First-principles data

Mg₃Cd₅ (P3m1) (ε_[11̄00] = -1.5%, uniaxial) was studied in MACE-MPA-0 (machine-learned potential), where its atomic volume equals 22.4 Å3/atom.

SrBF₄I (F4̄3m) was studied in LAK, where its atomic volume equals 17.8 Å3/atom.

Within MACE-MPA-0+D3(BJ) (machine-learned potential), CdZn₃Se₂Te₂ (Pm) (at 1.5 GPa) is found to have an atomic volume of 26.1 Å3/atom.

wurtzite silicon carbide (input structure: wurtzite (B4)) was studied in DFT (LDA), where its atomic volume equals 10.3 Å3/atom. As measured, it has a volume of 10.34 Å³/atom (diffraction).

FeCo₂Ni₃ (P2/m) was studied in DFT (LDA), where its atomic volume equals 10.2 Å3/atom.

Within DFT-r2SCAN, cubic zirconium nitride (+1.2% biaxial strain parallel to (001)) is found to have an atomic volume of 12.3 Å3/atom. Experimentally, unstrained ZrN (Fm-3m) has a volume of 11.99 Å³/atom (diffraction).

Ga₅Sb₄Bi (Cm) was studied in DFT (LDA), where its atomic volume equals 28.4 Å3/atom.

Si₄Ge₃C (P4̄3m) (+1.5% biaxial strain parallel to (001)) was studied in PET-MAD-S 1.6 (machine-learned potential), where its atomic volume equals 18.3 Å3/atom.

Pt₃Au (Pm3̄m) was studied in EAM (force field), where its atomic volume equals 15.5 Å3/atom.

Within GFN1-xTB (tight binding), VMo₃S₆Se₂ (Pm) (remark: doubtful: it relaxed to a cell whose proportions differ from the given one's by over 8%) is found to have an atomic volume of 17.4 Å3/atom.

Within DFT (LDA), TiSnSe₄ (P3̄m1) (+1.5% biaxial strain parallel to (0001)) is found to have an atomic volume of 22.9 Å3/atom.

Li2Al2SiGe3O12 (P1) was studied in DFT-PBE, where its atomic volume equals 10.8 Å3/atom.

Within PET-OMat-S (machine-learned potential), Cu4SeTe3 (P-6m2) is found to have an atomic volume of 19.9 Å3/atom.

Within DFT-r2SCAN, Ti12In2TlSn (P-6m2) is found to have an atomic volume of 18.0 Å3/atom.

Within SCAN, TaNbCo₆ (P4/mmm) is found to have an atomic volume of 11.6 Å3/atom.

Within DFT-PBEsol, Ga₈PAs₆Sb (Pmm2) (-2% biaxial strain parallel to (001)) is found to have an atomic volume of 22.5 Å3/atom.